DFT results

- H4NBr in #215: revPBE bulk modulus B 16 GPa; vs experiment: H4NBr (solid, Pm-3m): bulk modulus = 16.4 GPa (single crystal, 320 K, from single-crystal elastic constants, cubic)
- YGaAlN3 in #8, +4.5% shear deformation between [001] and [100]: DFT (PBEsol) E(ε) − E(0) 7.210 meV atom⁻¹, σ_shear 4.030 GPa
- Ta3VO10 in #8: DFT (PBE) (remark: doubtful) hole effective mass (harmonic mean over directions) 2.423 m0
- TaNb3Se8 in #10, under biaxial strain of +0.5% in the (100) plane: SevenNet-l3i5 (machine-learned potential) E(ε) − E(0) 0.434 meV atom⁻¹, mean in-plane stress σ∥ (positive = tensile) 0.613 GPa
- CsLiCoF4 in #123: HSE06 hybrid DFT total magnetic moment per atom 0.00 Bohr magnetons per atom
- TaAg in #129, +4.5% shear deformation between [110] and [001]: optB88-vdW theoretical bandgap energy 0.00 eV
- Sr2ZrTiO6 in #38, P = 6 GPa: DFT (PBEsol) (remark: doubtful) hole effective mass (harmonic mean over directions) 1.317 m0
- corundum V2O3: PET-OMat-S (machine-learned potential) (remark: doubtful: it relaxed to a cell whose proportions differ from the given one's by over 8%) volume 10.7 Å3/atom; vs experiment: volume = 9.91 Å³/atom (diffraction)
- Lu2Y in #166: PET-MAD-S 1.6 (machine-learned potential) lowest q = 0 optical phonon frequency ν_opt (minus sign if imaginary) 45.67 1/cm
- GeSi2O6 in #5: GW (G0W0 from PBE) theoretical bandgap energy 7.42 eV
- InGaSeTe in #160, -3% (0001) biaxial strain, out-of-plane dimension fixed: SevenNet-0+D3(BJ) (machine-learned potential) E(ε) − E(0) 10.79 meV atom⁻¹, mean in-plane stress σ∥ (positive = tensile) -2.068 GPa
- ZrO2 in Pca21, -3% uniaxial strain along [010]: PET-MAD-S 1.6 (machine-learned potential) E(ε) − E(0) 9.478 meV atom⁻¹, tension-positive uniaxial stress -8.762 GPa
- Li2S in Fm-3m: HSE06 hybrid DFT theoretical bandgap energy 4.30 eV
- ScAsO4 in #82: DFT (PBE) ΔHf -2.17 eV/atom
- Ag3SBr in #42: r2SCAN meta-GGA ΔHf -0.28 eV/atom
- Ga4S3Te3 in Immm, at 2 GPa: DFT-LDA length of lattice vector a 3.690 Å, cell parameter along the b axis 5.551 Å, lattice parameter c 19.98 Å, calculated density 6.150 g/cm³, average nearest-neighbor distance 2.583 Å
- InGa3N4 in #115: PBE0 theoretical minimum vertical band gap 2.782 eV; vs experiment: InGa3N4 (alloy, P63mc): band gap = 2.55 eV (film, 105 nm, 295 K, optical transmission)
- NaBiS2 in #123: AM05 volume 22.6 Å3/atom
- MgHfSi in #194: DFT (PBEsol) volume 17.3 Å3/atom
- Cs2PdF6 in #225, uniaxial strain ∥ [111]: +2%, transverse dimensions constant: PET-OMAD-S (machine-learned potential) E(ε) − E(0) 0.621 meV atom⁻¹, tension-positive uniaxial stress 0.471 GPa
- Ga2AlAs3 in Imm2, +1.6% biaxial strain in the (001) plane: PET-OMat-S (machine-learned potential) E(ε) − E(0) 3.841 meV atom⁻¹, mean in-plane stress σ∥ (positive = tensile) 1.592 GPa
- GaAl2P3 in #156: WC volume 20.5 Å3/atom
- AgBr in F-43m: DFT (PBEsol) bulk modulus B 37 GPa; vs experiment: AgBr (Fm-3m): bulk modulus = 40.7 GPa (298 K, adiabatic)
- HfSe2 in Fm-3m: SCAN (remark: doubtful) DOS near EF (about ±0.2 eV) 0.245 states/eV per atom, mean Fermi velocity ⟨vF⟩ 5.099 10⁵ m/s